First-principles data

Compound	Space group	System	Functional	Remark	Result	measured
Cd2Bi2O7	Fd-3m	-	DFT-LDA	-	electronic density of states near the Fermi level (within about 0.4 eV) 0.122 states/eV per atom	-
Li2Nb4O11	C2/m	at 3 GPa	HSE	-	calculated lowest direct band-gap energy E_dir 4.114 eV	-
Cs3Cl2Br	Immm	ε_[100] = -3.6%, uniaxial	vdW-DF-cx	-	electron band mass 0.39 m₀	-
YNbO4	P21	-	optB86b-vdW	-	electron band mass 1.53 m₀	-
InAlO3	R32	-	PBE+D3(BJ)	-	electron band mass 0.25 m₀	-
Ti3AlN	Pm-3m	+3% uniaxial strain along [110]	DFT-LDA	-	cell volume per atom 13.5 A^3/atom	-
ordered InTe0.25Se0.25S0.5	P3m1	-	PBE+D3(BJ)	-	a 4.036 angstrom; length of lattice vector c 16.49 angstrom; density 5.211 g cm⁻³; mean nearest-neighbor separation 2.650 angstrom	-
wolframite-type InVO4	P2/c	-	GGA-PBEsol	-	min. optical phonon freq. at Γ (imag. as negative) 89.49 cm-1; direction-averaged optical dielectric constant 6.928; directionally averaged long-wavelength refractive index 2.632	-
HfO2	P42/nmc	+2% biaxial strain in the (001) plane	rSCAN	-	cell volume per atom 11.2 A^3/atom	unstrained HfO2 (P21/c): volume 11.53 Å³/atom (diffraction)
Ti2PdZn	P4/mmm	under biaxial strain of +2% in the (001) plane, other dimensions fixed	GGA-PBE	-	electronic density of states near the Fermi level (within about 0.2 eV) 1.168 states/eV per atom; average electron speed at the Fermi level 2.455 10⁵ m/s; total energy per atom referenced to zero strain 8.438 meV/atom; mean biaxial stress (tension positive) 5.040 GPa	-
ordered PbZr0.5Ti0.5O3	R3m	-	HSE	-	calculated energy gap 4.18 eV	-
ordered Hf0.25Ti0.75Si	Pm	-	r²SCAN	-	formation energy per atom -0.80 eV atom⁻¹	-
Ga2SeS	-	sheet	r²SCAN	doubtful	IP 6.14 eV	-
PdNiGe2	P21/m	biaxially strained by +3% in the (001) plane	PET-OMAD-S (machine-learned potential)	-	total energy per atom referenced to zero strain 13.79 meV/atom; mean biaxial stress (tension positive) 4.891 GPa	-
TiAlC2	P4/mmm	-	rev-vdW-DF2	-	electronic density of states near the Fermi level (within about 0.2 eV) 0.531 states/eV per atom; average electron speed at the Fermi level 4.264 10⁵ m/s; Voigt–Reuss–Hill shear modulus 110.4 GPa; E_VRH 283.1 GPa; C11 380.8 GPa; C12 161.6 GPa	-
MnTe	P63/mmc	+2% biaxial strain in the (11-20) plane	GGA-PBE	-	average electron speed at the Fermi level 3.361 10⁵ m/s; largest atomic spin magnetic moment 3.856 Bohr magnetons	MnTe (P63/mmc): ordered moment 4.62 μB (for Mn, at 2 K, by neutron diffraction, on a single crystal)